Computed values

| crystal | symmetry | case | theory | calculated min. direct gap [eV] | observed |
|---|---|---|---|---|---|
| ZnSiN2 | P3m1 | at 1.5 GPa | GW (G₀W₀@PBE) | 2.028 | - |
| fluorite-type strontium difluoride | - | - | optB88-vdW | 6.844 | - |
| cadmium zinc selenide CdZn2Se3 | I-4m2 | - | HSE06@PBE | 1.893 | - |
| BeTe | F-43m | +2.25% biaxial strain in the (001) plane, other dimensions held | GGA-PBE | 3.532 | unstrained BeTe (F-43m): smallest direct gap 4.1 eV (298 K) |
| GaAlAs2 | P3m1 | - | HSE | 1.581 | - |
| B1 strontium monotelluride | - | - | GGA-PBE | 2.525 | smallest direct gap 3.6 eV (optical spectroscopy) |
| ScYAlN3 | P3m1 | - | GW (G₀W₀@PBEsol) | 2.346 | - |
| CaMg2Bi2 intermetallic | P-3m1 | - | WC | 0.523 | - |
| barium magnesium antimonide BaMg2Sb2 | P-3m1 | - | LDA | 1.521 | - |
| Zn2SeTe | P-4m2 | at 4 GPa | AM05 | 1.150 | ZnSe0.5Te0.5 (alloy, F-43m) at ambient pressure: band gap 2.3 eV |
| antifluorite Li2Se | Fm-3m | +1% biaxial strain in the (001) plane | LDA+SOC | 3.103 | - |
| anatase titania | - | - | GGA-PBEsol | 2.431 | smallest direct gap 3.5 eV (anatase) |